1. hexagonal As₄O₃₆Th₂₁ (space group P6̄): DFT-r2SCAN E_form -3.74 eV atom⁻¹
2. tetragonal Li₄O₄S₂ (space group I4₁/amd): DFT-r2SCAN E_form -1.79 eV atom⁻¹
3. rhombohedral ordered ZnPSe₁.₅S₁.₅ (space group R3̄): r2SCAN+rVV10 E_form -0.45 eV atom⁻¹
4. monoclinic CuAuO₂ (copper gold oxide) (space group C2/m): DFT-r2SCAN E_form -0.46 eV atom⁻¹
5. rhombohedral Sr₃ScCrO₆ (strontium scandium chromium oxide) (space group R3̄c): DFT-r2SCAN E_form -3.15 eV atom⁻¹
6. BaAgP (space group P4/nmm): r2SCAN+rVV10 E_form -0.75 eV atom⁻¹
7. SrHfS3 (space group Pm-3m): DFT-r2SCAN E_form -1.95 eV atom⁻¹
8. cubic CaPd₆Bi intermetallic (space group Fm3̄m): DFT-r2SCAN E_form -0.42 eV atom⁻¹
9. rhombohedral Ba₂C₆Cs₂Mg₃O₁₈ (space group R3̄): HSE06+D3 E_form -2.18 eV atom⁻¹
10. alpha-CaO₃Si (space group C2/c): DFT-r2SCAN E_form -3.26 eV atom⁻¹; vs observed: CaO3Si (pseudowollastonite (α)): formation enthalpy -377.4 kcal/mol (298 K)
11. GdSeCl (space group Pmmn): r2SCAN+rVV10 E_form -2.36 eV atom⁻¹
12. orthorhombic GeSi₂Zr (space group Cmcm): DFT-r2SCAN E_form -0.43 eV atom⁻¹
13. LiAlTe2 (space group I-42d): DFT-r2SCAN E_form -0.86 eV atom⁻¹
14. orthorhombic Ba₂IO₄P (space group Pbcm): DFT-r2SCAN E_form -2.96 eV atom⁻¹
15. cubic MnNi₆Al intermetallic (space group Fm3̄m): DFT-r2SCAN E_form -0.30 eV atom⁻¹
16. monoclinic Cd₂Cl₂P (space group P2₁/c): DFT-r2SCAN E_form -0.91 eV atom⁻¹
17. tetragonal Bi₂O₂Se (space group I4/mmm): r2SCAN+rVV10 E_form -1.11 eV atom⁻¹; vs observed: formation enthalpy -437.7 kJ/mol (298 K, temperature dependence of measured decomposition pressure)
18. Pt3Ga2Al4 (space group P4/mbm): DFT-r2SCAN E_form -0.83 eV atom⁻¹
19. tetragonal O₃PbTe (space group I4mm): rev-vdW-DF2 E_form -1.06 eV atom⁻¹
20. monoclinic Ba₃NP (space group P2₁/c): r2SCAN+rVV10 E_form -0.99 eV atom⁻¹
21. trigonal ordered Ge₀.₇₅Si₀.₂₅O₂ (space group P3₂21): DFT-r2SCAN E_form -2.07 eV atom⁻¹
22. tetragonal BaWS₄ (barium tungsten sulfide) (space group I4̄): r2SCAN+rVV10 E_form -1.25 eV atom⁻¹
23. rhombohedral Ac₃S₃Sb (space group R3c): r2SCAN+rVV10 E_form -2.21 eV atom⁻¹
24. tetragonal Ba₂CuO₄ (barium copper oxide) (space group I4/mmm): DFT-r2SCAN E_form -1.93 eV atom⁻¹
25. orthorhombic NaAg₂TaS₄ (sodium silver tantalum sulfide) (space group Fmm2): r2SCAN+rVV10 E_form -0.80 eV atom⁻¹
26. tetragonal P₄Rb₆S₁₆Sr₃ (space group I4̄c2): r2SCAN+rVV10 E_form -1.26 eV atom⁻¹
27. monoclinic CsO₅TeV (space group P2₁/c): DFT-r2SCAN E_form -2.00 eV atom⁻¹
28. tetragonal GaNaSiTe₄ (space group I4̄): r2SCAN+rVV10 E_form -0.35 eV atom⁻¹
29. monoclinic CsLuO₂ (cesium lutetium oxide) (space group P2₁/m): DFT-r2SCAN E_form -2.83 eV atom⁻¹
30. ErBiO3 (space group Pnma): DFT-r2SCAN E_form -2.53 eV atom⁻¹
31. RbCdHfF7 (space group Cmcm): DFT-r2SCAN E_form -3.45 eV atom⁻¹
32. hexagonal AcIr₂Al₃ intermetallic (space group P6/mmm): DFT-PBE E_form -0.68 eV atom⁻¹